Br2 Fe1 H4 O2 (C2/m), moments alternating up-down-up-down by r²SCAN => calculated band gap 0.0 eV
wolframite-type NiMoO4, FM configuration by HSE06 => calculated band gap 2.5 eV; vs experiment: NiMoO4 (P2/c): band gap 1.7 eV (polycrystal, 295 K, optical reflectance edge)